Calculated properties

Compound  Space group  Case  Theory  Net moment [μB/atom]  measured
WCo3PtNi3  P-4m2  uniaxial [110] strain of -1%  GGA-PBEsol  0.39  -
hexagonal close-packed Ni  -  -  r²SCAN  0.70  Ni (Fm-3m): saturation moment per atom = 0.6 μB (bulk)
NiFe  P4/nmm  started as P4/nmm  GGA-PBE  1.54  NiFe (alloy, Fm-3m): saturation moment per atom = 1.64 μB (magnetic induction)
VWO5  I4mm  with the lattice vectors of ZrWO5  GGA-PBEsol  0.14  -
LaPrCl6  P-6  ε_biax = +2.4% in the (0001) plane  LDA (VWN)  0.25  -
Fe2SbTe  P-6m2  -  HSE06  1.12  -
CdMn2Te3  P-3m1  -  RPBE  0.00  -
Rb2EuZn7  Cmcm  -  PBE+U  0.00  -
MnS  R-3m  uniaxial [0001] strain of +0.8%  PBE+rVV10L+U  0.00  -
K2Ni3MnF12  R-3m  -  PBE+U  0.50  -
CoPdCu  P-3m1  ε_biax = +0.75% in the (0001) plane  GGA-PBEsol  0.66  -
FeCoPd2  F-43m  on the lattice of FeCoNi2  GGA-PBEsol  1.23  -
FeCo2PdNi4  P-4m2  -  RPBE  1.14  -
TiZr2Al  Fm-3m  with the lattice vectors of HfZr2Al  rSCAN  0.63  -
CoNi  Imma  -  LDA  1.16  CoNi (alloy, Fm-3m): saturation moment per atom = 1.235 μB (magnetic induction)
Ag2CoVF7  Imma  -  PBE+U  0.09  -